SrZnW₂O₈ (space group I4̄, no. 82) was studied in HSE06 hybrid DFT, where its theoretical band gap equals 4.19 eV.
Ba₂NiCu (space group R3m, no. 160) (same cell size and shape as Ba₂PtCu) was studied in r2SCAN meta-GGA, where its density of states within about 0.2 eV of the Fermi level equals 0.890 states/eV per atom, its mean Fermi velocity equals 3.249 10⁵ m/s, its Drude plasma energy (mean over directions) equals 3.157 eV, its Drude plasma energy (in the basal plane) equals 3.250 eV, its Drude plasma energy (along c) equals 2.962 eV and its resistivity times mean free path, ρλ (mean over directions) equals 18.98 10⁻¹⁶ Ω m².
argutite (germanium dioxide) was studied in SOGGA, where its volume equals 9.4 Å³ per atom. As measured, GeO2 (P42/mnm) has a volume of 9.20 Å³/atom (diffraction).
Mg₂In₂Se₃Te₂ (space group P3̄m1, no. 164) was studied in rev-vdW-DF2, where its bulk modulus equals 31 GPa.
Within DFT-LDA, Hg₃Zn₂Se₅ (space group R3m, no. 160) (remark: doubtful: it includes the strain energy of another functional's geometry) is found to have a formation energy of -0.32 eV per atom.
Within r2SCAN+rVV10, ZrV2N3 (space group P4/mmm) is found to have a volume of 10.3 Å³ per atom.
Mg3Rh2Au (space group Cmmm) (on the lattice of Mg3Rh2Ni) was studied in HSE06 hybrid DFT, where its density of states within about 0.2 eV of the Fermi level equals 0.167 states/eV per atom.
Within DFT (PBEsol), KBaSeCl (space group P4/mmm, no. 123) (remark: doubtful: two programs disagree under PBEsol) is found to have a lattice thermal conductivity along the c axis at 300 K of 2.724 W/(m K).
Within r2SCAN meta-GGA, zinc blende ZnS (space group F4̄3m, no. 216) is found to have a mean lattice thermal conductivity at 300 K with a single isotope of each element of 40.37 W/(m K).
Ta3Nb (space group Cmcm) was studied in DFT (PBEsol), where its volume equals 17.7 Å³ per atom.
Within r2SCAN meta-GGA, MgZn4S3Te2 (space group Imm2) (+2% uniaxial strain along [100], other dimensions held) is found to have a static dielectric constant of 9.6.
Within r2SCAN meta-GGA, GaBAs₂ (space group P3m1, no. 156) (-1.2% equibiaxial strain in (0001)) is found to have a strain normal to the (0001) plane of 0.300 %.